Computed values

When CaF4K2 (I4/mmm) is calculated with HSE06@PBE, the calculated bandgap is 8.16 eV.

We ran PET-OMAD-S (machine-learned potential) on As2CaRu2 (I4/mmm) (remark: without LO-TO splitting) and found that its ω_max(Γ) is 282 cm^-1.

When GaBP2 (P3m1) is calculated with PBEsol on HSE06 bands + spin-orbit coupling, the isotropically averaged electron mobility μe at 300 K is 471.1 cm²/Vs, the mobility of electrons within the basal plane at T = 300 K is 465.7 cm²/Vs, the c-axis electron mobility at 300 K is 481.9 cm²/Vs, the average electron mobility in the strained plane at 300 K is 465.7 cm²/Vs, the electron mobility μ⊥ (perpendicular to the strained plane, T = 300 K) is 481.9 cm²/Vs and the one-third of the trace of the hole mobility tensor at 300 K is 634.3 cm²/Vs.

Experiment gives Sr2NCl (R-3m) a = 3.889, c = 20.898 Å (powder diffraction). When Sr2NCl (strontium nitride chloride) (R-3m) is calculated with PBEsol, the a is 3.847 Å, the cell length c is 20.92 Å, the mass density is 4.176 g/cm^3 and the average nearest-neighbor distance is 2.716 Å.

We ran PBEsol on LaH (lanthanum monohydride) (P63/mmc) and found that its density of electronic states g(E) within roughly 0.2 eV on either side of the Fermi level is 0.673 states/eV per atom, its Fermi-surface average of vF is 3.307 10⁵ m/s, its Drude ħω_p (rms average over x, y and z) is 3.755 eV, its bare in-plane plasma frequency ωp,ab is 3.812 eV, its intraband plasma energy for polarisation parallel to the c axis is 3.637 eV and its direction-averaged ρλ is 13.75 10⁻¹⁶ Ω m².

We ran PBEsol on GeNbSi3W (P4mm) and found that its E_f is -0.44 eV per atom.

We ran PBEsol on AsKZn (P63/mmc) (+1.5% uniaxial strain parallel to [0001]) and found that its mean transverse normal strain is -0.092 %.

When L12 Cu3Pd (+0.8% biaxial strain parallel to (001)) is calculated with PBEsol, the frequency of the lowest Γ-point optical mode (negative values denote imaginary frequencies) is 148.7 cm^-1, the phonon-limited basal-plane resistivity at 300 K is 2.755 uOhm cm, the 300 K lattice-scattering resistivity along c is 2.666 uOhm cm, the electron-phonon coupling constant λ is 0.117 and the electron MFP at 300 K is 32.89 nm.

We ran WC on AsNb2P (P-6m2) and found that its density of electronic states g(E) within roughly 0.2 eV on either side of the Fermi level is 0.249 states/eV per atom and its Fermi-surface average of vF is 3.003 10⁵ m/s.

When C2NbTi (P4/mmm) is calculated with revTPSS, the atomic volume is 10.7 Å^3/atom.

Experiment gives MoSSe (P3m1) a band gap of 1.96 eV (film, 1 layer, 13 K, scanning tunnelling spectroscopy). We ran HSE06@PBE on 2H-MoSSe and found that its calculated bandgap is 1.23 eV.

We ran r²SCAN on MoW2 (I4/mmm) and found that its atomic volume is 15.8 Å^3/atom.

When InN4ScY2 (R-3m) is calculated with PET-OMat-S (machine-learned potential), the K0 is 163 GPa.

We ran LDA on TaP (tantalum phosphide) (P-6m2) and found that its c-axis resistivity scaling figure of merit (ρ0λ) is 36.87 10⁻¹⁶ Ω m².

When CdPbSe2 (P-4m2) is calculated with r²SCAN, the atomic volume is 34.1 Å^3/atom.

When C2SiTa (R3m) is calculated with PBEsol, the density of electronic states g(E) within roughly 0.2 eV on either side of the Fermi level is 0.382 states/eV per atom, the Fermi-surface average of vF is 3.754 10⁵ m/s, the G_Hill is 92.65 GPa, the Young's modulus (Voigt–Reuss–Hill average) is 242.2 GPa, the elastic modulus C11 is 400.6 GPa and the elastic modulus C12 is 122.9 GPa.

Experiment gives AlN (P63mc) a C44 of 125 GPa, a Poisson's ratio of 0.239 (wurtzite), a longitudinal speed of sound of 10.4 km/s, a transverse speed of sound of 6280 m/s (ceramic) and a Debye temperature of 1150 K (wurtzite). We ran PET-OMAD-S (machine-learned potential) on wurtzite aluminum nitride and found that its elastic modulus C44 is 104.1 GPa, its Poisson's ratio νH in the Hill approximation is 0.248, its polycrystalline longitudinal elastic wave velocity vl is 10.36 km/s, its transverse wave speed cT in a polycrystalline solid is 5.999 km/s and its Debye characteristic temperature from elastic data is 906.2 K.

When C2HfVW (R3m) is calculated with MACE-MPA-0 (machine-learned potential), the frequency of the lowest Γ-point optical mode (negative values denote imaginary frequencies) is 86.18 cm^-1.

Measurements on unstrained Nb (Im-3m) find a plasma energy of 7.91 eV (from infrared Drude fit, optical) and a product of resistivity and mean free path of 3.7 10⁻¹⁶ Ω m² (the empirical constant of Goodman and Kuhn). When Nb (Im-3m) (-1% uniaxial strain along [110]) is calculated with PBEsol, the density of electronic states g(E) within roughly 0.2 eV on either side of the Fermi level is 1.481 states/eV per atom, the Fermi-surface average of vF is 5.719 10⁵ m/s, the Drude ħω_p (rms average over x, y and z) is 9.438 eV, the direction-averaged ρλ is 3.817 10⁻¹⁶ Ω m², the strain energy per atom is 0.570 meV atom⁻¹ and the axial stress under uniaxial loading (tensile positive) is -0.927 GPa.

When YAg2Cd (Fm-3m) is calculated with PBEsol, the atomic volume is 20.2 Å^3/atom.

In experiments on AuIn2 (Fm-3m), the volume is 22.91 Å³/atom (diffraction). When fluorite-type AuIn2 is calculated with r²SCAN, the atomic volume is 23.6 Å^3/atom.

As measured, unstrained GaN (P63mc) has a band gap of 3.34 eV. We ran GW (G0W0@PBE) on wurtzite GaN (P63mc) (+1.5% biaxial strain in the (0001) plane) and found that its calculated bandgap is 2.88 eV.

We ran PBEsol on In2Ni (I4/mcm) (fixed Zr2Ni cell) and found that its average nearest-neighbor distance is 2.666 Å and its average In-site bond length (15 nearest neighbors) is 3.120 Å.

In the lab, unstrained K2Te (Fm-3m) shows a volume of 46.50 Å³/atom (diffraction). When K2Te (Fm-3m) (-1% biaxial strain in the (001) plane) is calculated with PBE+D3, the atomic volume is 44.6 Å^3/atom.

Experiment gives unstrained LiInO2 (tetragonal, α-LiFeO2 type, I41/amd) a = 4.316, c = 9.347 Å (X-ray diffraction). We ran PBEsol on α-LiFeO2-type lithium indium oxide (+2% biaxial strain parallel to (001)) and found that its a is 4.426 Å, its cell length c is 9.011 Å, its mass density is 5.785 g/cm^3, its average nearest-neighbor distance is 2.167 Å, its minimum first-shell coordination distance d_min of In is 2.152 Å and its longest In bond length in the first coordination shell is 2.215 Å.

We ran PBEsol on La3ScN (Pm-3m) and found that its mass density is 6.000 g/cm^3, its average nearest-neighbor distance is 2.754 Å, its a is 5.087 Å and its average Sc-site bond length (12 nearest neighbors) is 3.597 Å.

Experimentally, NSbSr3 (Pm-3m) has a band gap of 1.15 eV (powder, diffuse reflectance). When antiperovskite NSbSr3 (Pm-3m) is calculated with WC, the calculated smallest direct gap is 0.191 eV.

When Li2NaSb (Fm-3m) (at p = 2.5 GPa) is calculated with PBEsol (remark: without LO-TO splitting), the ω_max(Γ) is 329 cm^-1.

In the lab, unstrained Li2CaGeO4 (I-42m) shows a = 5.141, c = 6.595 Å (diffraction). We ran PBEsol on Li2CaGeO4 (lithium calcium germanate) (I-42m) (+3% biaxial strain parallel to (001)) and found that its a is 5.273 Å, its cell length c is 6.328 Å, its mass density is 3.597 g/cm^3, its average nearest-neighbor distance is 1.918 Å, its minimum first-shell coordination distance d_min of O is 1.779 Å and its longest O bond length in the first coordination shell is 1.994 Å.

We ran r²SCAN on CsCl-type rhodium aluminide (at p = 3 GPa) and found that its density of electronic states g(E) within roughly 0.2 eV on either side of the Fermi level is 0.233 states/eV per atom, its Fermi-surface average of vF is 6.229 10⁵ m/s, its Drude ħω_p (rms average over x, y and z) is 5.009 eV and its direction-averaged ρλ is 17.34 10⁻¹⁶ Ω m².

When N2NaTa (R-3m) (-0.8% biaxial strain parallel to (11-20)) is calculated with PBEsol, the G_Hill is 106.9 GPa, the Young's modulus (Voigt–Reuss–Hill average) is 259.9 GPa, the strain energy per atom is 1.737 meV atom⁻¹, the mean in-plane stress σ∥ (positive = tensile) is -2.805 GPa and the Poisson's ratio νH in the Hill approximation is 0.215.

We ran PET-MAD-S 1.6 (machine-learned potential) on Al2GaInN4 (I-4) and found that its atomic volume is 11.8 Å^3/atom.